Simulation summary

r²SCAN+D3(BJ) predicts that Cl substituting for S (site 3 of 3) in HfZrS3Se (P3m1) (1 in 12) has a theoretical largest E_g near the Fermi energy of 0.794 eV and a theoretical gap between the highest occupied and lowest unoccupied levels of 0.000 eV.

HSE06@PBE gives neutral V_{N} (next to 1 Ge and 2 Si) in GeSi5N8 (I-4) (28-atom cell) a theoretical largest E_g near the Fermi energy of 1.733 eV, a theoretical gap between the highest occupied and lowest unoccupied levels of 1.028 eV, a total magnetic moment per cell of 1 μ_B and a max. atomic spin moment m_s of 0.168 μ_B.

In experiments on AsSbS3 (amorphous), the optical gap is 1.93 eV (film, 298 K, indirect allowed Tauc fit, as-prepared, optical transmission). HSE06 predicts that a neutral Sb vacancy in AsSbS3 (C2/m) (30-atom cell) has a theoretical largest E_g near the Fermi energy of 1.162 eV, a total magnetic moment per cell of 1 μ_B and a max. atomic spin moment m_s of 0.118 μ_B.

HSE06@PBE gives a neutral Te vacancy (next to 1 Bi and 2 Sb) in a sheet of BiSbTe3 (20-atom cell) a theoretical largest E_g near the Fermi energy of 0.577 eV and a theoretical gap between the highest occupied and lowest unoccupied levels of 0.411 eV.

HSE06@PBE predicts that Te_{S} in NaLi2PS4 (I-4) (1 in 16) has a theoretical largest E_g near the Fermi energy of 2.766 eV and a theoretical gap between the highest occupied and lowest unoccupied levels of 2.766 eV.

WC gives neutral Li_{i} in Mg2CdZnO4 (P3m1) (32-atom cell) a theoretical largest E_g near the Fermi energy of 0.994 eV and a theoretical gap between the highest occupied and lowest unoccupied levels of 0.000 eV.

LDA predicts that Cd2SSe (P3m1) has a theoretical largest E_g near the Fermi energy of 0.727 eV and a theoretical gap between the highest occupied and lowest unoccupied levels of 0.727 eV.

Experimentally, undoped La2O3 (P-3m1) has a band gap of 6.0 eV (approximate). r²SCAN predicts that neutral V_{O} (6-fold site) in hexagonal lanthanum(III) oxide (30-atom cell) has a theoretical largest E_g near the Fermi energy of 3.254 eV and a theoretical gap between the highest occupied and lowest unoccupied levels of 0.698 eV.

Measurements on BP (F-43m) find a band gap of 2.0 eV (zinc blende). rSCAN predicts that cubic boron monophosphide has a theoretical largest E_g near the Fermi energy of 1.524 eV and a theoretical gap between the highest occupied and lowest unoccupied levels of 1.524 eV.

Measurements on Si0.5Ge0.5 (alloy, amorphous) find an optical gap of 1.43 eV (film, hydrogenated a-Si,Ge:H, about 50 at.% Ge, magnetron sputtered, Tauc plot). GFN1-xTB (tight binding) gives SiGe (R3m) (under +0.5% of biaxial strain in the (0001) plane ({111} on the underlying cubic axes)) a theoretical largest E_g near the Fermi energy of 0.212 eV and a theoretical gap between the highest occupied and lowest unoccupied levels of 0.212 eV.

When undoped ZnO (P63mc) is measured, the band gap is 3.2 eV (300 K). HSE06@PBE gives neutral V_{O} in zinc monoxide (ZnO) (I4/mmm) (under -0.8% of biaxial strain in the (001) plane, 32-atom cell) a theoretical largest E_g near the Fermi energy of 2.229 eV and a theoretical gap between the highest occupied and lowest unoccupied levels of 2.229 eV.

LDA gives neutral Sb_{Te} (site 5 of 6) in a sheet of BiSb3Te6 (20-atom cell) a theoretical largest E_g near the Fermi energy of 0.629 eV and a theoretical gap between the highest occupied and lowest unoccupied levels of 0.000 eV.

PBE gives a neutral S-on-Te antisite (site 1 of 3) in a sheet of Sb4S3Te3 (20-atom cell) a theoretical largest E_g near the Fermi energy of 0.869 eV and a theoretical gap between the highest occupied and lowest unoccupied levels of 0.869 eV.

HSE06@PBE predicts that neutral V_{O} (site 2 of 2) in RbLaAu4O8 (I-4) (28-atom cell) has a theoretical largest E_g near the Fermi energy of 2.229 eV and a theoretical gap between the highest occupied and lowest unoccupied levels of 2.229 eV.

PBE0@PBE gives cristobalite-type boron arsenate a theoretical largest E_g near the Fermi energy of 7.557 eV and a theoretical gap between the highest occupied and lowest unoccupied levels of 7.557 eV.

Measurements on La4Se3O4 (Amm2) find a band gap of 1.89 eV (diffuse reflectance). HSE06@PBE predicts that La4Se3O4 (Amm2) has a theoretical largest E_g near the Fermi energy of 1.725 eV and a theoretical gap between the highest occupied and lowest unoccupied levels of 1.725 eV.

PBEsol gives Si_{Ga} (site 2 of 3) in a sheet of gallium monotelluride (GaTe) (5.56% Si) a theoretical largest E_g near the Fermi energy of 1.054 eV and a theoretical gap between the highest occupied and lowest unoccupied levels of 0.000 eV.

PBE+U predicts that Li2NbSbO6 (R3) has a theoretical largest E_g near the Fermi energy of 2.524 eV and a theoretical gap between the highest occupied and lowest unoccupied levels of 2.524 eV.

HSE06 predicts that neutral Pt_{Ti} in TiPtSi (I-4m2) (under -0.8% of biaxial strain in the (001) plane (on the ordered crystal's own axes), 24-atom cell) has a theoretical largest E_g near the Fermi energy of 0.327 eV and a theoretical gap between the highest occupied and lowest unoccupied levels of 0.167 eV.

Experiment gives undoped GaN (wurtzite, P63mc) a band gap of 3.4 eV (at Γ). LDA predicts that O_{N} in gallium mononitride (GaN) (1 in 18) has a theoretical largest E_g near the Fermi energy of 1.405 eV and a theoretical gap between the highest occupied and lowest unoccupied levels of 0.000 eV.

WC predicts that neutral V_{Cd} (site 6 of 6) in Cd6S5Se (P3m1) (36-atom cell) has a theoretical largest E_g near the Fermi energy of 1.018 eV and a theoretical gap between the highest occupied and lowest unoccupied levels of 0.000 eV.

HSE06@PBE gives a two-dimensional (2D) nanosheet of Bi2OSe2 a theoretical largest E_g near the Fermi energy of 1.520 eV and a theoretical gap between the highest occupied and lowest unoccupied levels of 1.520 eV.

r²SCANh gives LiCuAl10O16 (P2/m) (remark: doubtful) a theoretical largest E_g near the Fermi energy of 2.122 eV.

In experiments on Bi2Te2Se (R-3m), the band gap is 0.3 eV (n-type). r²SCAN+D3(BJ) gives Sb substituting for Se in Bi2Te2Se (R-3m) (under -1% of biaxial strain in the (0001) plane (on the ordered crystal's own axes), 25% Sb) a theoretical largest E_g near the Fermi energy of 0.303 eV and a theoretical gap between the highest occupied and lowest unoccupied levels of 0.000 eV.

HSE06@PBE predicts that wolframite InTaO4 (P2/c) has a theoretical largest E_g near the Fermi energy of 5.284 eV and a theoretical gap between the highest occupied and lowest unoccupied levels of 5.284 eV.

HSE06 predicts that a neutral O interstitial in Cs4TiGeCl12 (R-3m) (36-atom cell) (remark: doubtful: the step to a band edge, which was taken from another method's bands, may not hold here) has a theoretical largest E_g near the Fermi energy of 3.531 eV and a theoretical gap between the highest occupied and lowest unoccupied levels of 3.531 eV.

revTPSS gives Li4H8O4Br3Cl (Pm) a theoretical largest E_g near the Fermi energy of 4.781 eV and a theoretical gap between the highest occupied and lowest unoccupied levels of 4.781 eV.

HSE06 predicts that neutral V_{As} in CaMgAsBr (Pmm2) (32-atom cell) (remark: doubtful) has a theoretical largest E_g near the Fermi energy of 0.773 eV.

HSE06@PBE gives aluminum orthotantalate (AlTaO4) (P2/c) a theoretical largest E_g near the Fermi energy of 5.569 eV and a theoretical gap between the highest occupied and lowest unoccupied levels of 5.569 eV.

Experiment gives Sc2O3 (Ia-3) a band gap of 6.3 eV. HSEsol predicts that bixbyite scandium(III) oxide has a theoretical largest E_g near the Fermi energy of 5.651 eV and a theoretical gap between the highest occupied and lowest unoccupied levels of 5.651 eV.

PBE predicts that Ba3Zr2HfO9 (P-3m1) has a theoretical largest E_g near the Fermi energy of 3.287 eV and a theoretical gap between the highest occupied and lowest unoccupied levels of 3.287 eV.

Measurements on YTaO4 (P2/c) find an optical gap of 5.1 eV (at an unstated temperature, from absorption and luminescence, on a powder). LDA predicts that M'-YTaO4 (P2/c) has a theoretical largest E_g near the Fermi energy of 3.947 eV and a theoretical gap between the highest occupied and lowest unoccupied levels of 3.947 eV.